r²SCAN+rVV10 gives Al2In2Ba (#139) a formation energy of -0.40 eV per atom. DFT (r2SCAN) gives the (1 1 1) surface plane of In2Pd2La (#11) a workfunction of 3.76 eV. DFT (r2SCAN) predicts that the (1 1 0) surface plane of Pd2Zr (#139) has a workfunction of 4.07 eV. GW (G0W0 from r²SCAN) gives Ca2Ge7O16 (#117) (start: r²SCAN) a computed electronic band gap of 5.99 eV. In experiments on it, the optical gap is 5.5 eV (powder, diffuse reflectance). r²SCAN+rVV10 predicts that Sn4Mg4Na3 (#71) has an incompressibility of 34 GPa. DFT (r2SCAN) predicts that LiY3Al2 (P-3m1) has a formation energy of -0.33 eV per atom. r²SCAN+rVV10 gives Nd4O4Se3 (Amm2) a mass density of 6.69 g/cm³ and an energy above the convex hull of competing phases of -22 meV per atom. Experimentally, Nd4O4Se3 (Amm2) has a density of 6.76 g/cm³ (directly measured density). r²SCAN+D4 gives Nb3SiTe6 (#62) an incompressibility of 37 GPa. DFT (r2SCAN) predicts that InTe2 (#164) has a mean atomic volume of 30.6 A^3/atom. r²SCAN+U+rVV10 predicts that 2H delafossite CoAgO2 has an incompressibility of 195 GPa. DFT (PBEsol) gives the (1 0 2) surface plane of Cu7AgP8N16 (#82) (remark: may be polar) a surface energy σ of 1.54 J/m². r²SCAN+U+rVV10 predicts that the (2 0 -1) surface plane of monoclinic V2CoO6 has a surface energy σ of 1.11 J/m². DFT (r2SCAN) predicts that the (041) surface of MnFe2Ge3 (Cmmm) has a surface energy σ of 1.41 J/m². r²SCAN+rVV10 predicts that the (01-114) surface plane of Sr4Ba3O7 (#166) has an ionisation potential from a semi-local functional of 3.81 eV and an electron affinity (semilocal DFT) of 0.80 eV. r²SCAN+U+rVV10 predicts that VInTe2O8 (#14) has a mean atomic volume of 13.9 A^3/atom. In the lab, it shows a volume of 14.09 Å³/atom (200 K, diffraction). hybrid DFT (HSE06) predicts that PbTe7S8O32 (#1) has a formation energy of -0.95 eV per atom.